Ag$_{2}$BaSiO$_{3}$Se (No. 35)
functional: PBEsol
average volume per atom: 17 Å3/atom

MnMgSTe (No. 123)
functional: r²SCAN
remark: not the ground state
average volume per atom: 22 Å3/atom

SnMn$_{2}$V (No. 123)
functional: r²SCAN
remark: doubtful
average volume per atom: 16 Å3/atom

beryllium silicon nitride (No. 29)
functional: PET-OMAD-S (machine-learned potential)
average volume per atom: 8 Å3/atom
observed: BeSiN2 (Pna21): volume 8.36 Å³/atom (diffraction)

ZnWSe4 (Cc)
functional: PBEsol
average volume per atom: 22 Å3/atom

NaH$_{2}$I (No. 11)
functional: r2SCAN+D3(BJ)
average volume per atom: 23 Å3/atom

PdFeS$_{2}$ (No. 187), pressure: 16 GPa
functional: HSE06
remark: doubtful
average volume per atom: 14 Å3/atom

InFe$_{7}$N$_{2}$ (No. 123)
functional: SOGGA
average volume per atom: 11 Å3/atom

AgLaSrSe$_{3}$ (No. 12), under biaxial strain of +1.5% in the (010) plane
functional: r²SCAN
average volume per atom: 29 Å3/atom

PdNb$_{2}$Te$_{4}$ (No. 12)
functional: HSE06
average volume per atom: 24 Å3/atom

WSrBa$_{2}$S$_{6}$ (No. 12)
functional: PET-MAD-S 1.6 (machine-learned potential)
average volume per atom: 27 Å3/atom

Ir$_{6}$Ru$_{2}$Cr (No. 12)
functional: MACE-MPA-0 (machine-learned potential)
average volume per atom: 14 Å3/atom

MoSrS$_{4}$ (No. 141), under biaxial strain of +4.5% in the (001) plane
functional: PET-OMat-S+D3(BJ) (machine-learned potential)
average volume per atom: 30 Å3/atom

Sn$_{3}$SeTe$_{2}$ (No. 15)
functional: r²SCAN
average volume per atom: 31 Å3/atom

Ca$_{6}$SSe$_{3}$Te$_{2}$ (No. 12)
functional: PBEsol
average volume per atom: 27 Å3/atom

NaLiNb2Te4 (P-3m1)
functional: PET-OMat-S (machine-learned potential)
average volume per atom: 25 Å3/atom

AgPt$_{2}$Ru$_{3}$ (No. 8), under biaxial strain of +0.5% in the (001) plane
functional: PET-OMAD-S (machine-learned potential)
average volume per atom: 14 Å3/atom

Ni$_{4}$PdCo$_{2}$Mn (No. 115)
functional: r²SCAN
remark: doubtful: the cell isn't fully relaxed
average volume per atom: 12 Å3/atom

Rb5FeP2 (P63/mmc)
functional: PBE
average volume per atom: 38 Å3/atom

Si$_{5}$CSn$_{4}$ (No. 160), under biaxial strain of -0.5% in the (11$\bar{2}$0) plane
functional: PET-OMAD-S (machine-learned potential)
average volume per atom: 23 Å3/atom

GeSi$_{2}$O$_{6}$ (No. 21), under biaxial strain of +0.8% in the (001) plane
functional: PBEsol
average volume per atom: 15 Å3/atom

PtSrO$_{3}$ (No. 63)
functional: HSE06
average volume per atom: 12 Å3/atom

Ge$_{2}$Si (No. 139), MoSi$_{2}$-type input structure
functional: SCAN
average volume per atom: 18 Å3/atom

Pd$_{2}$LaCaAs$_{2}$ (No. 164)
functional: optB88-vdW
average volume per atom: 22 Å3/atom

KHgNO3Cl2 (P63/mmc)
functional: PBEsol
average volume per atom: 20 Å3/atom

ordered In$_{0.2}$Al$_{0.8}$Sb$_{0.8}$As$_{0.2}$ (No. 82)
functional: LDA
average volume per atom: 28 Å3/atom

orthorhombic-I ZrO2 (Pbca), +0.8% biaxial strain in the (001) plane
functional: r²SCAN
average volume per atom: 11 Å3/atom
observed: unstrained ZrO2 (P21/c): volume 11.70 Å³/atom (diffraction)

caesium uranate (No. 65), uniaxially strained by +2% along [100]
functional: r²SCAN
average volume per atom: 27 Å3/atom

Co$_{2}$CaAsP (No. 107)
functional: PBEsol
average volume per atom: 15 Å3/atom

ordered HgGe$_{0.5}$Si$_{0.5}$P$_{2}$ (No. 82)
functional: optB88-vdW
average volume per atom: 23 Å3/atom

Sn$_{4}$AgAuNiCo (No. 8)
functional: PBEsol
average volume per atom: 19 Å3/atom

Nb$_{2}$TaPO$_{10}$ (No. 8), pressure: 8 GPa
functional: PBEsol
average volume per atom: 11 Å3/atom